As measured, LaMnO3 (Pnma) has an ordered moment of 3.7 μB (for Mn). When cubic LaMnO3 is calculated with GGA-PBE, the average DOS within approximately ±0.2 eV of the Fermi level is 0.236 states/eV per atom, the degree of spin polarisation around E_F is -25.21 % and the maximum local spin moment is 3.312 μ_B. We ran MACE-MPA-0 (machine-learned potential) on Ag3SbO3 (R3c, no. 161) and found that its C44 is 16.72 GPa, its Poisson's ratio ν_H in the Hill approximation is 0.385, its isotropic aggregate V_P is 3.113 km/s, its shear sound speed (polycrystalline) is 1.347 km/s and its Θ_D (elastic) is 182.0 K. When InAgSn2O6 (I-42m) is calculated with rSCAN, the theoretical energy band gap is 0.29 eV. We ran DFT-LDA on InGa2PAs2 (I-4m2, no. 119) (remark: without LO-TO splitting) and found that its highest Γ-point phonon frequency is 344 1/cm. When ZnSiN2 (R3m, no. 160) (in the ZnGeN2 lattice) is calculated with GGA-PBE (remark: without LO-TO splitting), the highest Γ-point phonon frequency is 909 1/cm. When ordered Si0.5Sn0.5 (Imm2, no. 44) (+2.4% biaxial strain in (001), no Poisson relaxation) is calculated with HSEsol, the theoretical E_g (direct) is 0.193 eV. We ran GGA-PBE on Zr3Ge3N8 (R3, no. 146) (remark: doubtful) and found that its m_h* (harmonic average over directions) is 2.456 m0. We ran MS2 on GeTiO3 (R-3, no. 148) (under biaxial strain of -1% in the (0001) plane) and found that its electron effective mass is 1.46 m0. Measurements on unstrained SiO2 (P3221) find a highest zone-centre phonon of 1157 cm⁻¹ (1.5 K, infrared reflectivity fit). When quartz (SiO2) (P3121, no. 152) (under biaxial strain of -0.5% in the (0001) plane) is calculated with non-SCC DFTB (tight binding) (remark: without LO-TO splitting), the highest Γ-point phonon frequency is 1176 1/cm. We ran vdW-DF-cx on Ta2WCo9 (R3m, no. 160) and found that its average DOS within approximately ±0.4 eV of the Fermi level is 0.990 states/eV per atom. When VSe (Fm-3m, no. 225) is calculated with WC (remark: not the ground state), the net magnetic moment μ is 1.38 μ_B/atom. When Zn5S4Te (R-3m) is calculated with PET-MAD-S 1.6 (machine-learned potential), the C11 is 14.11 GPa, the C12 is 197.0 GPa, the C13 is 54.33 GPa, the C33 is 153.1 GPa and the C44 is -23.67 GPa. When Cd2SeTe (P3m1) is calculated with SevenNet-0 (machine-learned potential), the formation energy is -0.54 eV per atom. When rock-salt LaAs is calculated with DFT-LDA, the Voigt–Reuss–Hill shear modulus is 46.51 GPa, the E_VRH is 116.1 GPa, the C11 is 184.4 GPa, the C12 is 22.96 GPa and the C44 is 31.60 GPa. When Co6TiSiGe5 (P6mm, no. 183) (uniaxial strain ε = +0.75% along [0001]) is calculated with SevenNet-l3i5 (machine-learned potential), the strain energy E_s is 0.656 meV/atom and the uniaxial stress σ (positive in tension) is 2.176 GPa. When Cu2OF2 (C2/m, no. 12) is calculated with DFT-LDA (remark: doubtful: it includes the strain energy of another functional's geometry), the formation energy is -1.23 eV per atom.